Computed values

crystal & symmetry & case & functional & remark & bulk modulus B [GPa] & experimental value \\
\hline
Na$_{3}$Cr$_{3}$GeO$_{8}$ & P2/m & - & PET-OMat-S (machine-learned potential) & - & 103 & - \\
wurtzite GaSb & P63mc & - & PET-OMat-S (machine-learned potential) & - & 44 & GaSb (zincblende, F-43m): bulk modulus 56.3 GPa \\
La$_{2}$NiSiO$_{6}$ & P4/mmm & - & MACE-MPA-0 (machine-learned potential) & not the ground state & 188 & - \\
Al$_{3}$AsSb$_{2}$ & P3m1 & - & DFT-PBEsol & - & 58 & - \\
Ga$_{2}$CS & R3m & - & SevenNet-l3i5+D3(BJ) (machine-learned potential) & - & 107 & - \\
cubic LaGaO$_{3}$ & - & - & DFT-r2SCAN & - & 205 & LaGaO3 (Pnma): bulk modulus 165 GPa (second-order Birch-Murnaghan fit to published V-P data) \\
Ge7C & R3 & - & SevenNet-l3i5 (machine-learned potential) & - & 49 & - \\
BaCaTi2O6 & Fm-3m & - & rigid-ion Morse (force field) & - & 168 & - \\
CdMg$_{6}$Se$_{2}$Te$_{5}$ & R3m & - & MACE-MPA-0 (machine-learned potential) & - & 39 & - \\
Ti & Fm-3m & - & DFT-PBEsol & - & 115 & Ti (P63/mmc): bulk modulus 106 GPa (298 K) \\
cubic perovskite PbTiO$_{3}$ & - & - & DFT-PBE & - & 173 & PbTiO3 (tetragonal perovskite, P4mm): bulk modulus 82.4 GPa (298 K, Birch-Murnaghan fit with K0' fixed at 4, high-pressure X-ray diffraction) \\
Mg$_{2}$ZrSiO$_{6}$ & R3 & - & SevenNet-0 (machine-learned potential) & - & 143 & - \\
VIr3 & Pm-3m & - & DFT-PBEsol & - & 355 & - \\
MgCd2ZnTe4 & P3m1 & - & DFT-PBEsol & - & 41 & - \\
PbHgTe$_{2}$ & P3m1 & - & SevenNet-l3i5 (machine-learned potential) & - & 25 & - \\
Pd$_{5}$Ni$_{3}$ & Cmm2 & - & EAM (force field) & - & 170 & - \\
In$_{3}$PAsSb & P3m1 & - & DFT (LDA) & - & 57 & - \\
Al4Bi2AsSb & P-42m & - & PET-OMAD-S (machine-learned potential) & - & 48 & - \\
Lu$_{2}$C$_{2}$O$_{7}$ & C2/m & - & SevenNet-l3i5 (machine-learned potential) & doubtful: the cell is unstable against strain in DFT & 187 & - \\
B1 YSb & - & on the lattice of YBi & DFT-PBE & - & 47 & YSb (Fm-3m): bulk modulus 58 GPa (synchrotron powder X-ray diffraction under pressure) \\
Ga4P2AsSb & Pmm2 & - & GFN1-xTB (tight binding) & - & 63 & - \\
La$_{4}$SbBi$_{3}$ & Pm$\bar{3}$m & - & AM05 & - & 52 & - \\
Y4PO4I & C2/m & - & MACE-MPA-0 (machine-learned potential) & - & 81 & - \\
AuBr & P42/ncm & - & DFT (LDA) & - & 25 & - \\
Li2TaSbO6 & R3 & - & MACE-MPA-0 (machine-learned potential) & - & 123 & - \\
rock-salt InP & Fm-3m & - & GFN1-xTB (tight binding) & - & 100 & bulk modulus 130 GPa (6-coordinate, high-pressure phase) \\
wurtzite SiC & - & started as wurtzite & GFN1-xTB (tight binding) & - & 203 & SiC (cubic, F-43m): bulk modulus 225 GPa \\
rock-salt ZrN & Fm$\bar{3}$m & - & DFT-r2SCAN & - & 263 & bulk modulus 248 GPa \\
CdSiBi2 & P3m1 & - & PET-MAD-S 1.6 (machine-learned potential) & - & 38 & - \\
AgPt7 & Fm-3m & - & PET-OMat-S (machine-learned potential) & - & 224 & - \\
InAlS3 & P63/mmc & - & PBE+D3(BJ) & - & 84 & - \\
HfTiVN$_{3}$ & P3m1 & - & PET-MAD-S 1.6 (machine-learned potential) & - & 243 & - \\